First-principles data

With r2SCAN, we obtain for ordered Sn0.5Ge0.5O2 [I4_1md] (biaxially strained by +1.5% in the (001) plane) an electron effective mass of 0.22 m0.

Calculations on Ga4AlN5 [I-4] with PBE yield an electron effective mass of 0.20 m0.

With WC, we obtain for BaK2S2 [P-3m1] an electron effective mass of 0.32 m0.

With rev-vdW-DF2, we obtain for InB2N3 [P6_3/mcm] an electron effective mass of 0.87 m0.

Calculations on Pb3HfTi2O9 [Cmmm] (at 8 GPa) with r2SCAN (remark: doubtful) yield an electron effective mass of 0.75 m0.

With PBE, we obtain for In2GaAlP2As2 [Pm] an electron effective mass of 0.05 m0.

With r2SCAN, we obtain for Cd2SnO4 [Imma] (on the lattice of Zn2SnO4) an electron effective mass of 0.25 m0. When Cd2SnO4 (alloy, Fd-3m) is measured, the electron mass is 0.33 m_e (film, conductivity).

Calculations on Sr3ZrHfTiO9 [Amm2] ((100) plane strained biaxially by +1.5%, remaining dimensions unchanged) with r2SCAN yield an electron effective mass of 0.86 m0.

Calculations on ordered Ca0.5Ba0.5ZrO3 [P4/mmm] with r2SCAN yield an electron effective mass of 0.52 m0.

Calculations on Sr3O2S [P-3m1] with r2SCAN yield an electron effective mass of 0.47 m0.

Calculations on SbFeO3 [P4mm] with vdW-DF-cx yield an electron effective mass of 2.95 m0.

With PBEsol, we obtain for Li8MnO6 [R-3] (at 2.5 GPa) (remark: doubtful) an electron effective mass of 4.14 m0.

Calculations on In2Ga3ScN6 [P3m1] (in the In2Ga3AlN6 lattice) with RPBE yield an electron effective mass of 0.18 m0.

Calculations on KYF4 (potassium yttrium tetrafluoride) [R-3m] with LDA (VWN) yield an electron effective mass of 0.55 m0.

With r2SCAN, we obtain for fluorite thorium(IV) oxide ((001) plane strained biaxially by +2%, remaining dimensions unchanged) (remark: doubtful) an electron effective mass of 1.61 m0.

With LDA, we obtain for ordered In0.25Ga0.75Se0.5S0.5 [P3m1] (uniaxially strained by +2% along [11-20]) an electron effective mass of 0.11 m0.

With PBEsol, we obtain for YSc4In2N7 [Cm] (+3.6% uniaxial strain along [010], other dimensions held) an electron effective mass of 0.39 m0.

With r2SCAN+D3(BJ), we obtain for ordered WS0.75Se1.25 [P3m1] (biaxially strained by +1% in the (0001) plane) an electron effective mass of 0.40 m0.

Calculations on KTlBr2 [P-3m1] with PBE yield an electron effective mass of 0.41 m0.

With r2SCAN, we obtain for Ca5ZnO6 [P-3m1] an electron effective mass of 0.67 m0.

Calculations on ordered Sc0.5In0.5N [P4/mmm] with WC yield an electron effective mass of 0.10 m0.

With PBE, we obtain for KH2PO3S [Cm] an electron effective mass of 0.46 m0.

With PBEsol, we obtain for MgAl2ZrO6 [P4/mmm] an electron effective mass of 0.66 m0.

Calculations on RbAlSiO4 [P6_3] (uniaxially strained by +1.5% along [11-20]) with PBE yield an electron effective mass of 0.46 m0.

With PBE, we obtain for In3Al3P5As [Pmm2] an electron effective mass of 0.13 m0.

Calculations on wurtzite zinc monosulfide (-3.6% [11-20] uniaxial strain, lateral dimensions fixed) with PBE yield an electron effective mass of 0.19 m0. Experimentally, unstrained ZnS (P63mc) has an electron mass of 0.28 m_e (experimental value quoted from Madelung's 1992 compilation).

With r2SCAN, we obtain for tetragonal PbTiO3 [P4mm] (-3.6% biaxial strain in the (110) plane, other dimensions held) (remark: doubtful) an electron effective mass of 0.80 m0.

Calculations on Lu3CuS3Te2 [P-62m] (+1.5% biaxial strain in the (10-10) plane) with PBE yield an electron effective mass of 0.54 m0.

With PBE, we obtain for Y2AlBN4 [Cm] (at 5 GPa) an electron effective mass of 0.39 m0.

With RPBE, we obtain for YTaO4 (yttrium orthotantalate) [P-4m2] (remark: doubtful) an electron effective mass of 0.72 m0.

Calculations on alpha-TiNBr [Pmmn] (+1.5% biaxial strain in the (001) plane) with LDA+U (remark: doubtful) yield an electron effective mass of 0.40 m0.

Calculations on Ca3AsCl3 [Pm-3m] with PBEsol yield an electron effective mass of 0.42 m0.